DFT results

half-Heusler MgCuSb, on the lattice of MgRhSb by LDA (remark: without LO-TO splitting) -> top zone-centre optical mode 215 cm⁻¹
orthorhombic BaSr$_{2}$S$_{3}$ in Immm, No. 71 by PBEsol (remark: without LO-TO splitting) -> top zone-centre optical mode 298 cm⁻¹
Ta5Nb in Cmmm by HSE12s (remark: without LO-TO splitting) -> top zone-centre optical mode 199 cm⁻¹
Ge3Si in Pmma by rVV10 (remark: without LO-TO splitting) -> top zone-centre optical mode 377 cm⁻¹
AlInAsBi in Pmm2, on the lattice of AlInSbBi by HSE06 (remark: without LO-TO splitting) -> top zone-centre optical mode 284 cm⁻¹
tetragonal bismuth(III) sulfide in P-42$_{1}$c, No. 114 by r2SCAN (remark: without LO-TO splitting) -> top zone-centre optical mode 318 cm⁻¹
trigonal KHgInBr$_{6}$ in P312, No. 149 by PET-OMat-S+D3(BJ) (machine-learned potential) (remark: without LO-TO splitting) -> top zone-centre optical mode 175 cm⁻¹
trigonal Hf$_{3}$Zr$_{2}$S$_{6}$Se$_{4}$ in P3m1, No. 156, at 1 GPa by r2SCAN+D3(BJ) (remark: without LO-TO splitting) -> top zone-centre optical mode 349 cm⁻¹
orthorhombic tritin tetroxide in Pbam, No. 55 by r2SCAN (remark: without LO-TO splitting) -> top zone-centre optical mode 625 cm⁻¹; vs expt.: Sn3O4 (monoclinic, P21/c): highest zone-centre phonon 700 cm⁻¹ (film, 295 K, Raman)
monoclinic SnGeSe$_{4}$ in C2/m, No. 12, +1.5% biaxial strain in the (100) plane, other dimensions held by r2SCAN+D3(BJ) (remark: without LO-TO splitting) -> top zone-centre optical mode 266 cm⁻¹
trigonal BaCo$_{2}$F$_{6}$ in P-31m, No. 162, +2.4% uniaxial strain along [11-20], other dimensions held by PBEsol (remark: without LO-TO splitting) -> top zone-centre optical mode 431 cm⁻¹
rhombohedral Sn$_{4}$SSe$_{3}$ in R-3m, No. 166, -1.2% uniaxial strain along [1-100] by PET-OMAD-S (machine-learned potential) (remark: without LO-TO splitting) -> top zone-centre optical mode 195 cm⁻¹
rhombohedral CsMgN$_{3}$O$_{6}$ in R3, No. 146 by r2SCAN+D4 (remark: without LO-TO splitting) -> top zone-centre optical mode 1421 cm⁻¹
orthorhombic HfTiCoNi in Amm2, No. 38 by HSE06 (remark: without LO-TO splitting) -> top zone-centre optical mode 251 cm⁻¹
HgSc2SeTe3 in P1, #1 by PBEsol (remark: without LO-TO splitting) -> top zone-centre optical mode 274 cm⁻¹
tetragonal TaIr$_{2}$Cu in I4/mmm, No. 139, +1.6% biaxial strain in the (001) plane, other dimensions held by PET-MAD-S 1.6 (machine-learned potential) (remark: without LO-TO splitting) -> top zone-centre optical mode 174 cm⁻¹